Calculated properties

HSE06 hybrid DFT run on Ni3Pd (Fmmm) finished: net magnetic moment = 0.77 μB/atom; vs lab value: Ni0.75Pd0.25 (alloy, Fm-3m): saturation moment per atom 0.59 μB
r2SCAN+rVV10 run on C38-type MnAlGe, [001] axis strained uniaxially by -1% finished: net magnetic moment = 0.78 μB/atom; vs lab value: MnAlGe (P4/nmm): net moment 0.567 μB/atom (extrapolated to 0 K, by magnetisation measurements, on a single crystal)
DFT (PBEsol) run on La2InFeO6 (R-3) (remark: not the ground state) finished: net magnetic moment = 0.50 μB/atom
DFT (PBEsol) run on Mn4Pt4BiSb3 (P-43m) finished: net magnetic moment = 1.34 μB/atom
SOGGA run on MgCuZn3O5 (Imm2) finished: net magnetic moment = 0.10 μB/atom
DFT (PBEsol) run on Ti3WO8 (Immm) finished: net magnetic moment = 0.07 μB/atom
HSE06 hybrid DFT run on V3FeO6 (R3) finished: net magnetic moment = 1.10 μB/atom
LDA (VWN) run on Fe2Si (P-3m1) finished: net magnetic moment = 0.65 μB/atom
r2SCAN+D4 run on CuC4N2H4Cl2 (C2/m) finished: net magnetic moment = 0.08 μB/atom
OFR2 run on Hf2V2CN3 (Pmm2) finished: net magnetic moment = 0.18 μB/atom
DFT (PBEsol) run on La2Co2PbSi (P4mm), in the La2Co2GeSi lattice finished: net magnetic moment = 0.09 μB/atom
r2SCAN+SOC run on Rh2AgCu3 (P4/mmm) finished: net magnetic moment = 0.26 μB/atom
r2SCAN meta-GGA run on Co3PdMn4 (Im-3m), in the Co3NiMn4 lattice finished: net magnetic moment = 2.14 μB/atom
DFT (PBEsol) run on FeOsRhGe (F-43m) finished: net magnetic moment = 1.00 μB/atom
DFT (PBEsol) run on EuMnSbF (Pmmn) finished: net magnetic moment = 0.00 μB/atom
DFT-LDA run on Fe5Ga (Cmmm), (001) biaxial strain, ε = +0.8% finished: net magnetic moment = 1.83 μB/atom